DFT results

DFT-r2SCAN gives Na<sub>4</sub>Cu<sub>4</sub>Se<sub>3</sub>S in P4mm a mean atomic volume of 18.2 Å³/atom. r²SCAN+U predicts that NaCoMn2O6 in P1 has a mean atomic volume of 11.9 Å³/atom. r²SCAN+rVV10 predicts that SbSeBr in Pnma has a mean atomic volume of 28.9 Å³/atom. r²SCAN+D4 gives C5H2NCl5 in Cm (no spin) a mean atomic volume of 18.6 Å³/atom. DFT-r2SCAN predicts that ScBeSi in I4<sub>1</sub>md has a mean atomic volume of 15.1 Å³/atom. DFT-HSE06 gives CaBe(CO<sub>3</sub>)<sub>2</sub> in C2 a mean atomic volume of 10.9 Å³/atom. r²SCAN+rVV10 predicts that WOCl<sub>3</sub> in P4<sub>2</sub>/mnm (treated as non-magnetic) has a mean atomic volume of 21.6 Å³/atom. Experiment gives RuSn2 (I4/mcm) a volume of 19.37 Å³/atom (diffraction). DFT-r2SCAN predicts that RuSn<sub>2</sub> in Fm-3m has a mean atomic volume of 21.2 Å³/atom. r²SCAN+U gives LiMnSn2O6 in C2/m a mean atomic volume of 12.6 Å³/atom. DFT-PBE gives LaBi(BO<sub>3</sub>)<sub>2</sub> in P2<sub>1</sub> a mean atomic volume of 13.0 Å³/atom. DFT-r2SCAN gives Cs2ZrSe3 in Cmcm a mean atomic volume of 38.0 Å³/atom. DFT-r2SCAN predicts that NiVF<sub>4</sub> in Cmmm has a mean atomic volume of 11.7 Å³/atom. As measured, Ba2ZrO4 (I4/mmm) has a volume of 17.16 Å³/atom (diffraction). DFT-r2SCAN gives K2NiF4-type Ba<sub>2</sub>ZrO<sub>4</sub> a mean atomic volume of 16.9 Å³/atom. DFT-r2SCAN gives MgTa3C4 in R-3m a mean atomic volume of 11.3 Å³/atom. DFT-PBE gives CuGeTa<sub>4</sub>Te<sub>4</sub> in Ibam a mean atomic volume of 26.3 Å³/atom. DFT-r2SCAN gives Cs3Ag2O4 in Cmcm a mean atomic volume of 22.8 Å³/atom.